Computed values

La$_2$Mn$_2$O$_3$Se$_2$ (I4/mmm, tetragonal) / r2SCAN meta-GGA / unit-cell edge length a: 4.110 Å / unit-cell parameter c: 19.15 Å / ρ: 6.094 g/cm³ / mean nearest-neighbour (NN) spacing: 2.366 Å / shortest Mn–neighbor distance in the first coordination shell: 2.055 Å / distance from Mn to its farthest first-shell neighbor: 2.055 Å [observed: a = 4.129, c = 18.781 Å (powder, 12 K, combined X-ray/neutron Rietveld refinement)]